Formula & Symmetry & Case & observed & Method & Remark & Result \\
\hline
tetragonal lutetium nickel borocarbide (LuNi$_2$B$_2$C) & No. 139 & - & - & revPBE & - & net magnetic moment 0.00 μB per atom \\
tetragonal Ag5 Cs1 Te3 & No. 136 & - & - & SCAN & - & computed least direct gap 0.12 eV \\
cassiterite (tin dioxide) & - & - & band gap 3.5 eV (rutile) & r2SCAN+D4 & - & computed band gap 1.84 eV \\
cubic Fe1 Ti1 & No. 221 & - & volume 13.18 Å³/atom (diffraction) & HSE06 hybrid DFT & - & volume 14.5 Å³ per atom \\
tetragonal ytterbium orthovanadate (YbVO$_4$) & No. 141 & - & highest zone-centre phonon 898 cm⁻¹ (Raman) & PET-OMat, harmonic, on a structure that the potential relaxed and DFT didn't & without LO-TO splitting & highest zone-center phonon frequency 879 cm⁻¹ \\
tetragonal Cr$_5$Si$_3$ & - & - & formation enthalpy -270 kJ/mol & optB86b-vdW & - & formation energy -0.28 eV per atom \\
andradite garnet Ca$_3$Fe$_2$Si$_3$O$_{12}$ & - & - & - & HSE06 hybrid DFT & - & computed least direct gap 3.99 eV \\
cubic vanadium (V) & No. 229 & - & longitudinal speed of sound 6023 m/s (293 K), transverse speed of sound 2774 m/s (293 K), Debye temperature 380 K (bcc, calorimetric) & RPBE & - & longitudinal speed of sound 6.01 km/s; transverse speed of sound 2.43 km/s; Debye temperature 337 K \\
2H-tin disulfide & - & - & a = 3.645 Å (CdI2 type (C6)) & AM05 & it relaxed far from the starting structure & lattice constant a 3.653 Å; lattice constant c 10.131 Å \\
rock-salt TmAs & Fm-3m & - & formation enthalpy -72.8 kcal/mol (NaCl structure) & B3LYP & - & formation energy -1.72 eV per atom \\
α-niobium dioxide & - & - & static permittivity 17.5 (low-temperature tetragonal, along c, 298 K, IR reflectance oscillator fit) & BLYP & - & static dielectric constant 35.4 \\
AsSeI & P21/c & - & volume 30.09 Å³/atom (diffraction) & vdW-DF-cx & - & volume 28.0 Å³ per atom \\
monoclinic B3 Ca5 F1 O9 & No. 8 & - & a = 8.129, b = 16.051, c = 3.539 Å (diffraction structure determination, on the paper's own axes) & r2SCAN meta-GGA & - & lattice constant a 8.122 Å; lattice constant b 16.041 Å; lattice constant c 3.534 Å; cell angle β 100.77 degrees \\
rock-salt barium oxide & No. 225 & - & highest zone-centre phonon 146 cm⁻¹ (infrared TO mode) & MS2 & without LO-TO splitting & highest zone-center phonon frequency 62 cm⁻¹ \\
cubic silicon pyrophosphate & No. 205 & - & highest zone-centre phonon 1234 cm⁻¹ (cubic, polycrystal, Ag mode, Raman spectroscopy) & r2SCAN+D3 & without LO-TO splitting & highest zone-center phonon frequency 1368 cm⁻¹ \\
orthorhombic zinc germanium nitride & - & - & a = 5.454, b = 6.441, c = 5.194 Å (diffraction, on the paper's own axes) & r2SCAN+D4 & - & lattice constant a 5.431 Å; lattice constant b 6.406 Å; lattice constant c 5.172 Å \\
rock-salt tin telluride & - & using the r²SCAN-relaxed structure & band gap 0.18 eV (NaCl type, at L) & r2SCANh & - & computed least direct gap 0.40 eV \\
orthorhombic barium hydride (BaH$_2$) & No. 62 & - & volume 18.54 Å³/atom (diffraction) & r2SCAN+rVV10 & - & volume 18.1 Å³ per atom \\
monoclinic lanthanum magnesium titanate (La$_2$MgTiO$_6$) & No. 14 & - & - & optB88-vdW & - & computed band gap 3.21 eV \\
ZrSiS & P4/nmm & - & - & MS2 & the same as without the splitting, since it is a metal in MS2 & highest phonon at Γ with LO-TO splitting 348 cm⁻¹ \\
tetragonal Cs2 Pd1 Se8 & No. 142 & - & - & B3LYP & - & lattice constant a 15.692 Å; lattice constant c 14.012 Å \\
monoclinic As1 Rb3 S11 Ta2 & No. 9 & - & - & r2SCAN meta-GGA & - & cohesive energy 4.15 eV per atom \\
NaCl-type terbium nitride & - & - & volume 15.01 Å³/atom (diffraction) & B3LYP & - & volume 15.3 Å³ per atom \\
villiaumite (sodium fluoride) & - & - & volume 12.49 Å³/atom (341 K, diffraction) & HSE06+D3 & - & volume 11.8 Å³ per atom \\